r²SCAN+rVV10 gives Ca3Mg2RuO3 in P4/nmm a mean atomic volume of 14.6 A^3/atom. r2SCAN predicts that Sc2CoIn8 in P4/mmm has a mean atomic volume of 21.5 A^3/atom. r²SCAN+rVV10 gives AgTe3 in Im-3m a mean atomic volume of 28.0 A^3/atom. Experimentally, AgTe3 (R3m) has a volume of 28.44 Å³/atom (diffraction). r2SCAN predicts that TaPt3 in Pm-3m has a mean atomic volume of 15.7 A^3/atom. When TaPt3 (Pmmn) is measured, the volume is 15.39 Å³/atom (diffraction). r2SCAN gives Cu3MnS4 in P-43m a mean atomic volume of 19.7 A^3/atom. r²SCAN+rVV10 predicts that Al2Te2S in Imm2 has a mean atomic volume of 28.8 A^3/atom. r²SCAN+rVV10 predicts that Cs3Sr2Ni8Ge8 in P4/mmm has a mean atomic volume of 23.3 A^3/atom. r2SCAN gives Hf9Ge5 in I4/mcm (no spin) a mean atomic volume of 19.1 A^3/atom.